DFT results

AuHO (Aem2), -2.4% biaxial strain in the (100) plane; PBE+D3(BJ); length of lattice vector c: 5.554 Å; mass per unit volume: 9.631 g/cm^3; ⟨d$_{NN}$⟩: 1.364 Å; d$_{min}$(H–first shell): 0.988 Å; d$_{max}$ from H to its first coordination shell: 0.988 Å
ordered W$_{0.5}$Mo$_{0.5}$STe (P$\bar{6}$m2), ε$_{biax}$ = +0.5% in the (10$\bar{1}$0) plane; rev-vdW-DF2; length of lattice vector c: 13.27 Å; mass per unit volume: 7.726 g/cm^3; ⟨d$_{NN}$⟩: 2.581 Å; d$_{min}$(W–first shell): 2.713 Å; d$_{max}$ from W to its first coordination shell: 2.716 Å; out-of-plane strain ε$_⊥$ for the (10$\bar{1}$0) orientation: -0.282 %
As1 Br1 Mg2 (R$\bar{3}$m), ε$_{biax}$ = -1% in the (10$\bar{1}$0) plane; PBE; length of lattice vector c: 19.54 Å; mass per unit volume: 3.656 g/cm^3; ⟨d$_{NN}$⟩: 2.740 Å; d$_{min}$(As–first shell): 2.640 Å; d$_{max}$ from As to its first coordination shell: 2.649 Å; out-of-plane strain ε$_⊥$ for the (10$\bar{1}$0) orientation: 1.014 %
Sr2HfTiO6 (P4/mmm), +3% uniaxial strain along [100]; PBEsol; length of lattice vector c: 4.000 Å; mass per unit volume: 6.368 g/cm^3; ⟨d$_{NN}$⟩: 2.140 Å; d$_{min}$(Hf–first shell): 2.000 Å; d$_{max}$ from Hf to its first coordination shell: 2.066 Å; mean ε$_{trans}$: -0.726 %
γ-InSe (R3m), -2% uniaxial strain along [11-20]; PBE+D3(BJ); length of lattice vector c: 25.05 Å; mass per unit volume: 5.540 g/cm^3; ⟨d$_{NN}$⟩: 2.653 Å; d$_{min}$(In–first shell): 2.652 Å; d$_{max}$ from In to its first coordination shell: 2.792 Å; mean ε$_{trans}$: 0.540 % [observed: unstrained InSe (rhombohedral, R3m): density = 5.53 g/cm³; unstrained InSe (γ-3R, R3m): a = 4, c = 24.946 Å (single crystal)]
Co1 Mn1 Pt1 (I4mm), ε$_{biax}$ = +1.5% in the (100) plane; PBEsol; length of lattice vector c: 8.983 Å; mass per unit volume: 13.54 g/cm^3; ⟨d$_{NN}$⟩: 2.469 Å; d$_{min}$(Pt–first shell): 2.599 Å; d$_{max}$ from Pt to its first coordination shell: 2.966 Å; out-of-plane strain ε$_⊥$ for the (100) orientation: -2.679 %
Al2 Co1 Cu1 (P4/mmm), uniaxial strain ∥ [100]: -1.5%; PBE; length of lattice vector c: 6.035 Å; mass per unit volume: 5.881 g/cm^3; ⟨d$_{NN}$⟩: 2.501 Å; d$_{min}$(Al–first shell): 2.471 Å; d$_{max}$ from Al to its first coordination shell: 3.222 Å; mean ε$_{trans}$: 0.575 %
KAg2PS4 (I-42m), +1% biaxial strain in the (100) plane; PBEsol; length of lattice vector c: 8.361 Å; mass per unit volume: 3.893 g/cm^3; ⟨d$_{NN}$⟩: 2.310 Å; d$_{min}$(Ag–first shell): 2.530 Å; d$_{max}$ from Ag to its first coordination shell: 2.567 Å; out-of-plane strain ε$_⊥$ for the (100) orientation: -1.115 % [observed: unstrained KAg2PS4 (I-42m): a = 6.598, c = 8.155 Å (single crystal, 293 K, single-crystal X-ray diffraction)]